Computed values

CaMgSn6 [P4/mmm], neutral vacant tin site (next to 2 Ca, 2 Mg and 8 Sn), 32-atom cell, μi = μi(pure element)
functional: hybrid DFT (HSE06)
remark: doubtful: it includes the strain energy of another functional's geometry
defect formation energy: 0.4 eV

CsTlTe [P3m1]
functional: DFT (PBEsol)
volume: 44 Å³/atom

ordered Sr0.5Ca0.5Cl2 [Cmmm]
functional: hybrid DFT (HSE06)
lattice constant a: 9.300 Å
lattice constant b: 9.333 Å
lattice constant c: 4.333 Å
density: 2.380 g/cm³
mean distance to the nearest neighbour: 2.784 Å
mean distance from Ca to its 6 nearest neighbours: 2.774 Å

MgLaPdAg [R3m]
functional: DFT (PBEsol)
remark: without LO-TO splitting
top optical phonon: 268 cm-1

zircon gadolinium vanadate (100), 7.2 Å thick
functional: DFT (PBEsol)
ionization energy: 7.3 eV

BaLa2Zn3 [P4/mmm], (110) surface, 8.0 Å film
functional: r2SCAN+SOC
remark: doubtful: it includes the strain energy of another functional's geometry
surface energy: 0.7 J/m2

HgAuCu4Sb2S8 [Amm2]
functional: hybrid DFT (HSE06)
remark: doubtful: it includes the strain energy of another functional's geometry
energy of mixing from AuCu2SbS4 and HgCu2SbS4 in the I-42m structure: 12.73 meV/atom

BaIrGe3 [I4mm]
functional: r2SCAN+SOC
density of states within about 0.4 eV of the Fermi level: 0.385 states/eV per atom

α-MoO3 [Pnma], Ge substituting for O (site 1 of 3), 8.33% Ge
functional: hybrid DFT (HSE06)
remark: doubtful
calculated widest gap near the Fermi level: 1.335 eV
net spin moment of the cell: 0.125 μB
largest spin moment on one atom: 0.097 μB
measured: undoped MoO3 (orthorhombic, Pnma): band gap 3.03 eV (powder, UV-vis diffuse reflectance)

Mg2YAg [Cmcm], neutral yttrium-on-magnesium antisite defect, 32-atom supercell
functional: r2SCAN+rVV10
density of states within about 0.4 eV of the Fermi level: 0.623 states/eV per atom

Ta4FeCo [I422], neutral Ta-on-Fe antisite, 24-atom cell, from the pure elements
functional: DFT (PBEsol)
defect formation energy: 2.5 eV

TlF3 (thallium trifluoride) [Pnma], (100)-oriented surface, 8.8 Å thick
functional: hybrid DFT (HSE06)
calculated band gap: 2.8 eV

Sc2GeS [R-3m]
functional: DFT (PBEsol)
lowest optical phonon at the zone centre (negative if imaginary): 189.5 cm⁻¹

Ba2Cu4GeSb3 [C222]
functional: DFT (r2SCAN)
density of states within about 0.4 eV of the Fermi level: 0.339 states/eV per atom

Cd4MnS5 [I-4], P substituting for S (next to 3 Cd and 1 Mn), 1 in 15
functional: DFT (r2SCAN)
lattice constant a: 9.179 Å
lattice constant c: 5.818 Å
mean distance from the doped site to its 4 nearest neighbours: 2.474 Å
change in volume per atom: -0.414 %

CoPbO6At [P312]
functional: DFT (PBEsol)
energy of formation: -0.8 eV/atom

LaAgCu2F8 [C2], Au substituting for Cu (site 2 of 2), 1 in 4
functional: DFT-LDA
calculated widest gap near the Fermi level: 2.007 eV
calculated gap between filled and empty levels: 0.000 eV

Sc4PtNi3 (11-20) [R-3m], 6.7 Å thick
functional: hybrid DFT (HSE06)
remark: doubtful: it includes the strain energy of another functional's geometry
surface energy: 1.4 J/m2

Ir4CuGa3 [I4/mmm], (100) surface, 6.4 Å film
functional: hybrid DFT (HSE06)
calculated band gap: 0.0 eV

PdCuZnAl (110) [P4mm], 10.7 Å thick
functional: HISS
work function: 4.7 eV

ZrVRh6 [P4/mmm]
functional: r2SCAN+SOC
density of states within about 0.4 eV of the Fermi level: 0.731 states/eV per atom

Sc2Rh6B (111) [Fm-3m], 18.3 Å thick
functional: DFT (r2SCAN)
mean distance to the nearest neighbour: 2.216 Å
distance between the film's outermost nuclei: 16.07 Å
shortest distance between two atoms: 2.033 Å

SiO2 (silicon dioxide) [P6_322], chromium-for-silicon substitution, 1-in-12 replacement
functional: MVS
net spin moment of the cell: 1.994 μB
largest spin moment on one atom: 1.832 μB

SnPtS3Te [P3m1], bromine-for-sulfur substitution (site 2 of 3), 1-in-12 replacement
functional: rev-vdW-DF2
substitution energy: 0.6 eV